First-principles data

| Crystal | Symmetry | Method | Formation energy [eV/atom] | measured |
|---|---|---|---|---|
| Sr2Ni4GeP3 | P4mm | r2SCAN | -0.78 | - |
| MnZr5N6 | C2/m | r2SCAN | -1.72 | - |
| Y2Rh2Ga | Immm | r2SCAN | -0.92 | - |
| La8PdAl2 | C2/m | r2SCAN | -0.32 | - |
| Ag3Sn | P-6m2 | r2SCAN | 0.13 | Ag3Sn (Pmmn): formation enthalpy = -18.76 kJ/mol (298.15 K, solid-state EMF at 327-427 K) |
| NaAc2US6 | R3 | r²SCAN+rVV10 | -2.03 | - |
| Y2CrN3 | Immm | r2SCAN | -1.46 | - |
| Sm5Ru2O12 | C2/m | r2SCAN | -2.95 | - |
| FrV(PO4)2 | C2/m | r²SCAN+U | -2.42 | - |
| Ca2PdSn2 | P4/mbm | r2SCAN | -0.72 | - |
| NbRuSi | Pnma | r2SCAN | -0.73 | - |
| Y4CSe | C2/c | r2SCAN | -0.86 | - |
| Hf2VTe6 | C2/m | r²SCAN+rVV10 | -0.78 | - |
| KSr2YBr8 | P2/m | r²SCAN+rVV10 | -2.21 | - |
| Ag7Al | P4/mmm | r2SCAN | -0.01 | - |
| Hf4SnC2Bi | P-6m2 | r2SCAN | -0.74 | - |
| K8Pd3H8 | C2/m | r2SCAN | -0.27 | - |
| TlPbTiBr6 | P1 | r²SCAN+U+rVV10 | -1.19 | - |
| Ce3InS6 | P2_12_12 | r2SCAN | -2.02 | - |
| Cs2TeS2 | Cmc21 | r²SCAN+rVV10 | -1.04 | - |
| NaCaRhH6 | F-43m | r2SCAN | -0.58 | - |
| RhCu2Al3 | P-3m1 | r2SCAN | -0.56 | - |
| BaYFe4O7 | P2_1 | r²SCAN+U | -2.23 | - |
| WRhPt6 | I4/mmm | r2SCAN | -0.20 | - |